1. PdNiCuIn (space group I-4m2): TPSS formation energy from the elements -0.2 eV per atom
2. rhombohedral Ag<sub>2</sub>InSnSb<sub>2</sub> (space group R3m, rhombohedral): HSE density of electronic states g(E) within roughly 0.2 eV on either side of the Fermi level 0.317 states/eV per atom
3. tetragonal CaPtTe (space group I4<sub>1</sub>md, tetragonal): r2SCAN+SOC density of electronic states g(E) within roughly 0.2 eV on either side of the Fermi level 0.292 states/eV per atom
4. orthorhombic Sr<sub>2</sub>SnO<sub>3</sub>Se (space group Ama2, orthorhombic): GGA-PBEsol formation energy from the elements -2.1 eV per atom
5. orthorhombic Al<sub>2</sub>STe<sub>2</sub> (space group Imm2, orthorhombic): GGA-PBEsol shear sound speed (polycrystalline) 2.075 km s⁻¹, Debye temperature from elastic constants 224.3 K
6. monoclinic MoVS<sub>4</sub> (space group P2/m, monoclinic): vdW-DF-C09 cell volume per atom 17 Å^3/atom
7. tetragonal PdIr<sub>7</sub>Si<sub>4</sub> (space group I-42m, tetragonal): GGA-PBEsol density of electronic states g(E) within roughly 0.4 eV on either side of the Fermi level 0.681 states/eV per atom, G<sub>Hill</sub> 74.32 GPa, Hill Young's modulus E<sub>H</sub> 203.8 GPa, C<sub>11</sub> 453.8 GPa, C<sub>12</sub> 171.3 GPa, C<sub>13</sub> 164.8 GPa
8. rhombohedral Al<sub>5</sub>P<sub>3</sub>Bi<sub>2</sub> (space group R3m, rhombohedral): PET-OMat-S (machine-learned potential) C<sub>44</sub> 26.59 GPa, Poisson's ratio (Hill) 0.288, aggregate compressional wave velocity V<sub>P</sub> 4.685 km s⁻¹, shear sound speed (polycrystalline) 2.556 km s⁻¹, Debye temperature from elastic constants 289.4 K
9. tetragonal Hf<sub>2</sub>ZrGeO<sub>8</sub> (space group I-4, tetragonal): GGA-PBEsol frequency of the lowest Γ-point optical mode (negative values denote imaginary frequencies) 111.2 cm-1
10. VPtS2Se2 (space group P3m1): r2SCAN+D3(BJ) (remark: without LO-TO splitting) highest-frequency Γ mode without LO–TO splitting 335 cm-1
11. orthorhombic La<sub>3</sub>Hf<sub>2</sub>ScGa<sub>6</sub> (space group Cmmm, orthorhombic): vdW-DF2 (remark: doubtful: the cell and its end members may not have kept one structure) LaScGa<sub>2</sub>–LaHfGa<sub>2</sub> mixing energy (P4/mmm endmembers as reference) -0.993 meV/atom
12. rock-salt TiN, +3.6% [001]/[110] shear strain: r²SCAN intrinsic resistivity at 300 K 17 μΩ cm; vs measured: unstrained TiN (Fm-3m): resistivity 25 μΩ cm (bulk)
13. BeCdHgSe3 (space group P3m1), on the lattice of BeCdHgS3: HSE03 computed direct gap E<sub>g</sub>,dir 1.339 eV
14. tetragonal ordered Sn<sub>0.1</sub>Ge<sub>0.9</sub> (space group I-4m2, tetragonal): GGA-PBEsol C<sub>33</sub> 104.7 GPa, C<sub>44</sub> 50.87 GPa, Poisson's ratio (Hill) 0.232, empirical-model Hv 6.241 GPa, aggregate compressional wave velocity V<sub>P</sub> 4.705 km s⁻¹, shear sound speed (polycrystalline) 2.779 km s⁻¹
15. orthorhombic Hg<sub>4</sub>CdSe<sub>2</sub>Te<sub>3</sub> (space group Imm2, orthorhombic): SOGGA cell volume per atom 32 Å^3/atom
16. monoclinic NaAgAl<sub>2</sub>S<sub>2</sub>Te<sub>2</sub> (space group C2, monoclinic): r²SCAN frequency of the lowest Γ-point optical mode (negative values denote imaginary frequencies) 31.72 cm-1, one-third of the trace of the high-frequency dielectric tensor 5.516, orientationally averaged refractive index in the long-wavelength limit 2.349
17. orthorhombic TiMoSi (space group Fmmm, orthorhombic): PET-OMAD-S (machine-learned potential) (remark: without LO-TO splitting) highest-frequency Γ mode without LO–TO splitting 461 cm-1
18. monoclinic MgAu<sub>2</sub>F<sub>8</sub> (space group C2/m, monoclinic): rVV10 cell volume per atom 14 Å^3/atom; vs measured: MgAu2F8 (P21/c): volume 14.02 Å³/atom (diffraction)
19. orthorhombic BaScLiSSe<sub>2</sub> (space group Cmcm, orthorhombic), (100) biaxial strain, ε = +1%: r²SCAN longest S–neighbour distance in the first coordination sphere 2.661 angstrom, perpendicular strain ε<sub>⊥</sub> along the (100) normal -0.583 %
20. 1T-PtSe2 (space group P-3m1), +1.5% uniaxial strain along [11-20], other dimensions held: HSE06+D3(BJ) (remark: doubtful: it relaxed to a cell whose proportions differ from the given one's by over 8%; without LO-TO splitting) highest-frequency Γ mode without LO–TO splitting 239 cm-1
21. orthorhombic ordered In<sub>0.8</sub>Ga<sub>0.2</sub>As (space group Imm2, orthorhombic): GGA-PBEsol frequency of the lowest Γ-point optical mode (negative values denote imaginary frequencies) 44.52 cm-1
22. trigonal NaRbTeSe (space group P3m1, trigonal): r²SCAN cell volume per atom 38 Å^3/atom
23. monoclinic Si<sub>7</sub>C (space group Pm, monoclinic), with the lattice vectors of Ge<sub>7</sub>C: GGA-PBEsol density of electronic states g(E) within roughly 0.2 eV on either side of the Fermi level 0.076 states/eV per atom
24. monoclinic NaTaOCl<sub>4</sub> (space group C2, monoclinic), (100) biaxial strain, ε = -1.6%: MACE-MPA-0+D3(BJ) (machine-learned potential) frequency of the lowest Γ-point optical mode (negative values denote imaginary frequencies) -44.03 cm-1